{"formula": "cubic InN", "xc": "rev-vdW-DF2", "VRH shear modulus G [GPa]": 50.49, "E_Hill [GPa]": 133.7, "relative energy vs. the wurtzite polymorph [meV atom⁻¹]": 8.60, "VRH Poisson's ratio": 0.324, "theoretical Vickers hardness (Hv, empirical model) [GPa]": 7.624, "polycrystalline longitudinal elastic wave velocity vl [km/s]": 5.357, "experiment": "InN (P63mc): Vickers hardness = 11.2 GPa"}
{"formula": "InGa2Bi3", "sg": "P3m1", "case": "at 1.5 GPa", "xc": "PBEsol+D3(BJ)", "computed band gap [eV]": 0.00}
{"formula": "HCdOCl", "sg": "P63mc", "case": "+2.4% uniaxial strain along [11-20], other dimensions held", "xc": "PBE", "strain-induced change in total energy [meV atom⁻¹]": 1.849, "uniaxial tensile stress (negative in compression) [GPa]": 1.752}
{"formula": "In5P2As2Sb", "sg": "I-4m2", "xc": "PBEsol", "enthalpy of formation [eV atom⁻¹]": -0.15}
{"formula": "lithium silver fluoride (Li4AgF5)", "sg": "C2/m, no. 12", "xc": "HSE06@PBE", "computed band gap [eV]": 4.74}
{"formula": "TaNO", "sg": "C2/m", "case": "-0.8% biaxial strain in the (001) plane", "xc": "r2SCAN", "longest O–neighbour distance in the first coordination sphere [Å]": 1.964, "lattice strain Δd/d0 of the (001) planes [%]": 0.496}
{"formula": "ordered Ta1.5Nb0.5O5", "sg": "Pm, no. 6", "case": "biaxially strained by -1.6% in the (001) plane", "xc": "PET-MAD-S 1.6 (machine-learned potential)", "strain-induced change in total energy [meV atom⁻¹]": 6.992, "mean in-plane stress (negative in compression) [GPa]": -5.651}
{"formula": "K2NiCl4", "sg": "P4/mmm", "xc": "r2SCAN+rVV10", "remark": "doubtful", "hole effective mass (harmonic mean over directions) [m_e]": 5.022}
{"formula": "VWO5", "sg": "I4mm", "case": "at 7.5 GPa", "xc": "r2SCAN+rVV10", "density of states N(E) averaged over approximately EF ± 0.2 eV [states/eV per atom]": 0.292}
{"formula": "AuCu3-type ScPd3", "xc": "optB88-vdW", "volume per atom [Å^3/atom]": 16.0, "experiment": "volume = 15.79 Å³/atom (diffraction)"}
{"formula": "strontium hafnium zirconium oxide (Sr2HfZrO6)", "sg": "P4/mcc, no. 124", "case": "under biaxial strain of +1.5% in the (001) plane, other dimensions fixed", "xc": "PBE", "mean NN distance [Å]": 2.218, "shortest bond length from Zr to its first coordination sphere [Å]": 2.093, "longest Zr–neighbour distance in the first coordination sphere [Å]": 2.132}
{"formula": "ordered BiTe0.5Se0.5", "sg": "P3m1, no. 156", "xc": "PET-OMAD-S+D3(BJ) (machine-learned potential)", "bulk modulus B0 [GPa]": 48}
{"formula": "platinum nickel silicide (PtNiSi)", "sg": "F-43m, no. 216", "xc": "LDA", "length of lattice vector a [Å]": 5.503, "theoretical density [g/cc]": 11.23, "mean NN distance [Å]": 2.383}
{"formula": "SnGeSi", "sg": "Pmm2, no. 25", "xc": "GFN1-xTB (tight binding)", "volume per atom [Å^3/atom]": 26.0}
{"formula": "ReTiS2Se2", "sg": "P3m1, no. 156", "case": "pressure: 1.5 GPa", "xc": "PBE+D3(BJ)", "volume per atom [Å^3/atom]": 18.4}
{"formula": "ordered Hf0.5Zr0.5O2", "sg": "P-4m2, no. 115", "case": "biaxially strained by -3% in the (100) plane", "xc": "PBEsol", "strain-induced change in total energy [meV atom⁻¹]": 20.45, "mean in-plane stress (negative in compression) [GPa]": -10.49}